## BaMg₂AsSb in No. 156
vdW-DF results
average volume per atom: 31.4 Å^3/atom

## LiNbOsSn in No. 216
MACE-MPA-0+D3(BJ) (machine-learned potential) results
average volume per atom: 15.4 Å^3/atom

## Rh₆CuNiAl₄ in No. 139, under biaxial strain of -0.75% in the (100) plane
DFT-PBEsol results
average volume per atom: 12.8 Å^3/atom

## AlB₅N₆ in No. 156, P = 2.5 GPa
GFN1-xTB (tight binding) results
average volume per atom: 6.7 Å^3/atom

## rhombohedral LaAlO₃
DFT-r2SCAN results
average volume per atom: 10.9 Å^3/atom
experiment: volume 10.85 Å³/atom (diffraction)

## Ti₆N in No. 162, under biaxial strain of +1.5% in the (0001) plane
DFT-HSE06 results
average volume per atom: 15.5 Å^3/atom

## Ir₈PdPt in No. 83
DFT-PBEsol results
average volume per atom: 14.2 Å^3/atom

## ordered HfSe₂Br₁.₅Cl₀.₅ in No. 1
PET-OMAD-S+D3(BJ) (machine-learned potential) results
average volume per atom: 24.4 Å^3/atom

## AuF in No. 139
DFT (LDA) results
average volume per atom: 14.5 Å^3/atom

## 15R-ZnS in R3m, -0.8% biaxial strain in the (0001) plane
DFT-r2SCAN results
average volume per atom: 19.4 Å^3/atom
experiment: unstrained ZnS (15-layer polytype, R3m): volume 19.85 Å³/atom (diffraction)

## K₃TeO₃F₃ in No. 146
DFT-PBEsol results
remark: doubtful: two programs disagree under PBEsol
average volume per atom: 17.2 Å^3/atom

## Pt₃Si₂ in No. 166
MACE-MPA-0 (machine-learned potential) results
average volume per atom: 16.4 Å^3/atom

## NbP₂ in No. 12
DFT-PBEsol results
average volume per atom: 15.6 Å^3/atom

## CaZn₂Al₂ in No. 69
DFT-HSE06 results
average volume per atom: 19.5 Å^3/atom

## AuPt2Zn in I-4m2, -2% biaxial strain in the (001) plane
DFT-r2SCAN results
average volume per atom: 15.3 Å^3/atom

## Be₄MgSe₄Te in No. 44
PET-OMat-S (machine-learned potential) results
average volume per atom: 20.1 Å^3/atom